Calculated properties

RbMgScTe3 (space group P21/m) / r2SCAN+rVV10 / shear modulus: 14.7 GPa / Young's modulus: 35.9 GPa / Poisson ratio: 0.22 / density: 4.32 g/cm³ / hydrostatic bulk modulus: 19.9 GPa / universal anisotropy index: 0.94
β-MnO2 (space group P4_2/mnm) / r2SCAN+U / shear modulus: 119 GPa / Young's modulus: 308 GPa / Poisson ratio: 0.29 / density: 5.21 g/cm³ / hydrostatic bulk modulus: 249 GPa / universal anisotropy index: 4.1 [experiment: density 5 g/cm³ (pyrolusite, specific gravity), bulk modulus 260 GPa (pyrolusite, isothermal)]
cesium lead chloride (Cs2PbCl6) (space group Fm-3m) / r2SCAN+rVV10 / shear modulus: 8.4 GPa / Young's modulus: 21.4 GPa / Poisson ratio: 0.27 / density: 4.09 g/cm³ / hydrostatic bulk modulus: 15.5 GPa / universal anisotropy index: 0.60
Sm2MnTiO6 (space group P21/c) / r2SCAN+U / shear modulus: 77.1 GPa / Young's modulus: 201 GPa / Poisson ratio: 0.31 / density: 6.82 g/cm³ / hydrostatic bulk modulus: 173 GPa / universal anisotropy index: 0.19
strontium palladium chromium oxide (SrPdCr2O8) (space group P-3) / DFT (r2SCAN) / shear modulus: 18.4 GPa / Young's modulus: 41.8 GPa / Poisson ratio: 0.13 / density: 4.06 g/cm³ / hydrostatic bulk modulus: 9.9 GPa / universal anisotropy index: 7.3
C1 O1 Zr6 (space group R32) / DFT (r2SCAN) / shear modulus: 59.9 GPa / Young's modulus: 156 GPa / Poisson ratio: 0.30 / density: 6.42 g/cm³ / hydrostatic bulk modulus: 130 GPa / universal anisotropy index: 0.14
VMoIr6 intermetallic (space group P-6m2) / DFT (r2SCAN) / shear modulus: 207 GPa / Young's modulus: 520 GPa / Poisson ratio: 0.26 / density: 19.2 g/cm³ / hydrostatic bulk modulus: 358 GPa / universal anisotropy index: 0.07
SrLa3Ir8 intermetallic (space group R3m) / DFT (r2SCAN) / shear modulus: 57.2 GPa / Young's modulus: 155 GPa / Poisson ratio: 0.36 / density: 14.8 g/cm³ / hydrostatic bulk modulus: 180 GPa / universal anisotropy index: 0.14
ZrNi4Pd intermetallic (space group F-43m) / DFT (r2SCAN) / shear modulus: 96.6 GPa / Young's modulus: 250 GPa / Poisson ratio: 0.29 / density: 9.40 g/cm³ / hydrostatic bulk modulus: 201 GPa / universal anisotropy index: 0.02
B10 Na2 O17 Tl2 (space group C2/c) / DFT (r2SCAN) / shear modulus: 21.9 GPa / Young's modulus: 50.6 GPa / Poisson ratio: 0.16 / density: 3.73 g/cm³ / hydrostatic bulk modulus: 18.6 GPa / universal anisotropy index: 5.7
O3 Rb3 S1 V1 (space group P2_1/m) / DFT (r2SCAN) / shear modulus: 14.4 GPa / Young's modulus: 36.3 GPa / Poisson ratio: 0.26 / density: 3.51 g/cm³ / hydrostatic bulk modulus: 23.5 GPa / universal anisotropy index: 0.44
HfTaAu intermetallic (space group P4/nmm) / DFT (r2SCAN) / shear modulus: 67.3 GPa / Young's modulus: 178 GPa / Poisson ratio: 0.32 / density: 16.3 g/cm³ / hydrostatic bulk modulus: 166 GPa / universal anisotropy index: 0.42
barium platinum gold nitride (Ba2PtAuN) (space group P4/mmm) / r2SCAN+rVV10 / shear modulus: 31.0 GPa / Young's modulus: 81.0 GPa / Poisson ratio: 0.31 / density: 9.07 g/cm³ / hydrostatic bulk modulus: 63.6 GPa / universal anisotropy index: 1.8
Ir2 La1 Mg3 Rh1 Y2 (space group Amm2) / DFT (r2SCAN) / shear modulus: 34.9 GPa / Young's modulus: 92.7 GPa / Poisson ratio: 0.33 / density: 7.66 g/cm³ / hydrostatic bulk modulus: 89.3 GPa / universal anisotropy index: 0.45
indium aluminum tungsten oxide (InAlW2O8) (space group P-3m1) / r2SCAN+U / shear modulus: 28.2 GPa / Young's modulus: 70.1 GPa / Poisson ratio: 0.24 / density: 5.40 g/cm³ / hydrostatic bulk modulus: 33.2 GPa / universal anisotropy index: 1.8
Hf3VFe8 intermetallic (space group R3m) / DFT (r2SCAN) / shear modulus: 91.9 GPa / Young's modulus: 229 GPa / Poisson ratio: 0.25 / density: 10.2 g/cm³ / hydrostatic bulk modulus: 151 GPa / universal anisotropy index: 0.19
V2RhPd3 (space group Pmm2) / DFT (r2SCAN) / shear modulus: 77.7 GPa / Young's modulus: 205 GPa / Poisson ratio: 0.32 / density: 10.2 g/cm³ / hydrostatic bulk modulus: 191 GPa / universal anisotropy index: 1.5
Zr2CrPt9 intermetallic (space group P4/mmm) / DFT (r2SCAN) / shear modulus: 99.0 GPa / Young's modulus: 260 GPa / Poisson ratio: 0.32 / density: 17.4 g/cm³ / hydrostatic bulk modulus: 235 GPa / universal anisotropy index: 0.33
CuInTe2 (space group Pmn21) / r2SCAN+rVV10 / shear modulus: 20.1 GPa / Young's modulus: 53.2 GPa / Poisson ratio: 0.32 / density: 6.02 g/cm³ / hydrostatic bulk modulus: 49.9 GPa / universal anisotropy index: 0.85 [experiment: CuInTe2 (chalcopyrite, I-42d): Young's modulus 64 GPa (ultrasound), density 6.1 g/cm³, bulk modulus 36 GPa; CuInTe2 (I-42d): Poisson's ratio 0.313]
ruthenium phosphide (RuP3) (space group P-1) / DFT (r2SCAN) / shear modulus: 128 GPa / Young's modulus: 308 GPa / Poisson ratio: 0.20 / density: 5.26 g/cm³ / hydrostatic bulk modulus: 169 GPa / universal anisotropy index: 0.34
lanthanum palladium germanide (LaPdGe3) (space group I4mm) / DFT (r2SCAN) / shear modulus: 40.0 GPa / Young's modulus: 105 GPa / Poisson ratio: 0.32 / density: 7.58 g/cm³ / hydrostatic bulk modulus: 96.4 GPa / universal anisotropy index: 0.05
YPtAl intermetallic (space group Pnma) / DFT (r2SCAN) / shear modulus: 36.7 GPa / Young's modulus: 99.9 GPa / Poisson ratio: 0.36 / density: 8.78 g/cm³ / hydrostatic bulk modulus: 121 GPa / universal anisotropy index: 1.1
BaPt4In6 (space group P-6m2) / DFT (r2SCAN) / shear modulus: 39.8 GPa / Young's modulus: 106 GPa / Poisson ratio: 0.33 / density: 11.3 g/cm³ / hydrostatic bulk modulus: 106 GPa / universal anisotropy index: 0.03
Ta2MnPt9 intermetallic (space group P4/mmm) / DFT (r2SCAN) / shear modulus: 113 GPa / Young's modulus: 295 GPa / Poisson ratio: 0.31 / density: 19.4 g/cm³ / hydrostatic bulk modulus: 254 GPa / universal anisotropy index: 0.22